{"formula": "2H-molybdenum diselenide", "sg": "P6_3/mmc", "case": "neutral interstitial molybdenum, 24-atom cell, Se-rich", "xc": "PET-OMat-S+D3(BJ) (machine-learned potential)", "formation energy E_f [eV]": 4.3}
{"formula": "PtSiSe2TeS", "sg": "Cm", "xc": "MACE-MPA-0+D3(BJ) (machine-learned potential)", "volume per atom [Å³/atom]": 22}
{"formula": "rock-salt ScN", "sg": "Fm-3m", "experiment": "volume = 10.94 Å³/atom (diffraction)", "xc": "PET-OMat-S (machine-learned potential)", "volume per atom [Å³/atom]": 12}
{"formula": "Hf2S4Se2V", "sg": "Cm", "xc": "DFT-LDA", "calculated E_gap [eV]": 0.0}
{"formula": "CoFe2Ni", "sg": "P4/mmm", "xc": "PET-OMat-S (machine-learned potential)", "remark": "without LO-TO splitting", "highest Γ-point phonon frequency [cm⁻¹]": 253}
{"formula": "TaNb2Co8Ni", "sg": "Pmm2", "xc": "r²SCAN", "formation energy per atom [eV/atom]": -0.1}
{"formula": "Cd2SeTe", "sg": "P3m1", "xc": "SevenNet-0 (machine-learned potential)", "volume per atom [Å³/atom]": 33}
{"formula": "MgZn2S3", "sg": "Cm", "case": "neutral Zn vacancy (site 2 of 4), 36-atom cell", "xc": "r2SCAN+D3(BJ)-ATM", "total spin magnetic moment of the cell [Bohr magnetons]": 2, "max. atomic spin moment ms [Bohr magnetons]": 0.299}
{"formula": "α-cristobalite SiO2", "sg": "P41212", "case": "(001) surface, 5.2 Å film", "experiment": "bulk SiO2 (P42/mnm): optical gap = 8.75 eV (single crystal, 290 K, optical absorption threshold)", "xc": "GGA-PBE", "calculated direct band gap [eV]": 3.481}
{"formula": "TaWS3Te", "sg": "P3m1", "case": "neutral S vacancy (site 2 of 3), 24-atom cell", "xc": "rev-vdW-DF2", "remark": "doubtful", "near-Fermi-level density of states (DOS, window half-width ≈ 0.4 eV) [states/eV per atom]": 0.409}
{"formula": "Al3AuCo", "sg": "P3m1", "xc": "DFT-LDA", "near-Fermi-level density of states (DOS, window half-width ≈ 0.4 eV) [states/eV per atom]": 0.263}
{"formula": "CsCl-type cesium iodide", "sg": "Pm-3m", "case": "(110) surface, 9.6 Å film", "experiment": "bulk CsI (Pm-3m): band gap = 6.2 eV", "xc": "HSE", "calculated E_gap [eV]": 4.3}
{"formula": "GaIn3PSb3", "sg": "Cm", "xc": "GGA-PBE", "near-Fermi-level density of states (DOS, window half-width ≈ 0.4 eV) [states/eV per atom]": 0.090}
{"formula": "Ag2AlF5", "sg": "P4/mmm", "xc": "GGA-PBEsol", "formation energy per atom [eV/atom]": -2.2}
{"formula": "PtSSe", "case": "As substituting for S in a sheet, 12.5% As", "xc": "GGA-PBEsol", "remark": "doubtful", "work function [eV]": 5.7}
{"formula": "B2 ScRh", "sg": "Pm-3m", "case": "(110) surface, 11.3 Å film", "experiment": "bulk ScRh (CsCl type, Pm-3m): band gap = 0 eV (a metal, no gap)", "xc": "HSE", "calculated E_gap [eV]": 0.0}
{"formula": "2H-MoS2", "sg": "P63/mmc", "case": "W substituting for Mo, 1 in 8", "xc": "HSEsol", "remark": "doubtful: the step to a band edge, which was taken from another method's bands, may not hold here", "calculated largest gap near EF [eV]": 1.328, "calculated energy separation between the highest filled and lowest empty states [eV]": 1.328}
{"formula": "HgS2Zn", "sg": "R3m", "case": "(11-20) surface, 7.9 Å film", "xc": "GGA-PBEsol", "E_vac − E_CBM [eV]": 4.5}
{"formula": "B3N2P", "sg": "R32", "case": "silicon dopant on a nitrogen site (site 2 of 2), 1 in 12", "xc": "HSE03", "calculated largest gap near EF [eV]": 0.494, "calculated energy separation between the highest filled and lowest empty states [eV]": 0.285, "max. atomic spin moment ms [Bohr magnetons]": 0.105}
{"formula": "magnesium aluminum hydride", "case": "lead dopant on an aluminum site in a sheet, 1 in 8", "xc": "GGA-PBEsol", "remark": "doubtful", "work function [eV]": 4.3}
{"formula": "titanium aluminide", "case": "slab cut parallel to the (110) plane, about 8 Å thick ({100} on the underlying cubic axes)", "xc": "GGA-PBE", "unit cell dimension a [angstrom]": 3.996, "lattice parameter b [angstrom]": 4.066, "average nearest-neighbour interatomic distance [angstrom]": 2.780, "thickness d from the bottommost to the topmost atom [angstrom]": 5.942}
{"formula": "Ta2WRu", "sg": "P4/mmm", "case": "(110) surface, 4.5 Å film", "xc": "GGA-PBEsol", "near-Fermi-level density of states (DOS, window half-width ≈ 0.2 eV) [states/eV per atom]": 1.057}
{"formula": "MgCuAl2", "sg": "Cmcm", "case": "(001) surface, 7.1 Å film", "xc": "GGA-PBEsol", "average nearest-neighbour interatomic distance [angstrom]": 2.499, "film thickness measured between the outermost atomic centers [angstrom]": 6.083, "closest atom–atom distance [angstrom]": 2.435}
{"formula": "PtSe2Te2Ti", "sg": "Cm", "case": "2D sheet, 2 layers", "xc": "DFT-LDA", "near-Fermi-level density of states (DOS, window half-width ≈ 0.2 eV) [states/eV per atom]": 0.274}